Computed values

## (001)-oriented epsilon-iron monosilicide surface, 20.0 Å film
r2SCAN+rVV10 results
remark: doubtful
work function: 4.66 eV

## (11-20)-oriented rhombohedral ordered TiPtGe₀.₅Si₀.₅ surface (R3m), 4.2 Å film
GGA-PBEsol results
surface energy: 2.09 J/m²

## rhombohedral WSiC₂ (R3m)
GGA-PBEsol results
volume: 11.5 Å³ per atom

## (11-20)-oriented wurtzite indium monoantimonide surface, 9.2 Å film
r2SCAN+D3(BJ) results
remark: doubtful: it includes the strain energy of another functional's geometry
surface energy: 0.49 J/m²

## Ga2AlN3 (Imm2), (010) surface, 9.5 Å film
GGA-PBE results
ionization potential: 5.84 eV

## (100)-oriented tetragonal Ga₃P₂As surface (I-4m2), 3.9 Å film
GGA-PBE results
ionization potential: 5.30 eV

## (010)-oriented monoclinic ordered Ga₀.₅Al₀.₅As surface (Cm), 4.0 Å film
PET-MAD-S 1.6+D3(BJ) (machine-learned potential) results
surface energy: 0.73 J/m²

## 3R-tungsten(IV) sulfide (R3m), 2D sheet, 4 layers
PBE+D3(BJ) results
remark: doubtful
ionization potential: 4.91 eV
measured: WS2 (R3m): ionisation energy 5.74 eV (film, 1 layer)

## trigonal ordered HfS₀.₅SeTe₀.₅ (P3m1), Te-site Br (BrTe), 11.1% Br
DFT-LDA results
remark: doubtful
density of states within about 0.4 eV of the Fermi level: 0.175 states/eV per atom

## monoclinic ordered Sn₀.₁₂₅Ge₀.₈₇₅Se₀.₆₂₅Te₀.₂₅S₀.₁₂₅ (Pm)
rev-vdW-DF2 results
density: 5.459 g/cm³
mean distance to the nearest neighbour: 2.615 Å
lattice constant a: 8.813 Å
lattice constant b: 3.996 Å
lattice constant c: 12.13 Å
β of the conventional cell: 111.2 °

## (11-20)-oriented rhombohedral ordered Ga₀.₂₅Al₀.₇₅Sb surface (R3m), 6.5 Å film
GGA-PBEsol results
work function: 4.84 eV

## CdCl2 (R-3m), sheet, 1 layer
PBEsol+D3 results
formation energy: -1.19 eV per atom

## tetragonal sodium iron arsenide (P4/nmm), Na-site W (WNa), 1 in 8
GGA-PBE results
density of states within about 0.4 eV of the Fermi level: 0.732 states/eV per atom
net spin moment of the cell: 0.001 μB
largest spin moment on one atom: 1.914 μB

## WMoSi4 (Cmmm), (100) surface, 9.0 Å film
rSCAN results
work function: 4.35 eV

## In2GaP3 (P3m1), Ge substituting for In (site 2 of 2), 1 in 8
GGA-PBEsol results
remark: doubtful
substitution energy: 0.92 eV

## Hf2ZrSn3N8 (P1), neutral Sn vacancy (site 3 of 3), 28-atom cell
RPBE results
calculated widest gap near the Fermi level: 0.821 eV
calculated gap between filled and empty levels: 0.185 eV

## orthorhombic OsB2 (Pmmn), (100) surface, 5.8 Å film
GGA-PBE results
density of states within about 0.2 eV of the Fermi level: 0.335 states/eV per atom

## rhombohedral Mn₃Mg₂LiO₈ (R3m)
GGA-PBEsol results
volume: 9.8 Å³ per atom

## NiPdCo, (11-20) slab, about 8 Å thick, with In for the outermost Pd
r²SCAN results
density of states within about 0.2 eV of the Fermi level: 0.901 states/eV per atom
spin polarisation near the Fermi level: -62.92 %
largest spin moment on one atom: 2.095 μB

## rhombohedral BiSbTe₃ (R3m), 2D sheet, 1 layer
PET-OMat-S+D3(BJ) (machine-learned potential) results
cleavage energy: 0.39 J/m²

## (111)-oriented cuprite red copper oxide surface, 9.8 Å film
revPBE results
ionization potential: 4.60 eV
measured: ionisation energy 5.62 eV (cuprite, simple cubic, (111) face, 300 K, photoemission with 6 eV laser light)

## SrNi2As2 (I4/mmm), (101) surface, 3.8 Å film
RPBE results
remark: doubtful: the gap is so narrow that the bands may be crossed or inverted
calculated smallest direct gap: 0.294 eV

## L1₀-ordered AuAg
PBE+D3(BJ) results
density of states within about 0.4 eV of the Fermi level: 0.264 states/eV per atom
Drude plasma energy (mean over directions): 8.450 eV
Drude plasma energy (in the basal plane): 8.505 eV
Drude plasma energy (along c): 8.339 eV
resistivity times mean free path, ρλ (mean over directions): 9.259 10⁻¹⁶ Ω m²
resistivity times mean free path, ρλ (in the basal plane): 8.954 10⁻¹⁶ Ω m²
measured: Au0.5Ag0.5 (alloy, Fm-3m): plasma energy 9.02 eV (film, Drude term of a Drude plus two-critical-point model)

## clinocervantite (antimony dioxide), (100) slab, 8.7 Å film
GGA-PBEsol results
surface energy: 1.42 J/m²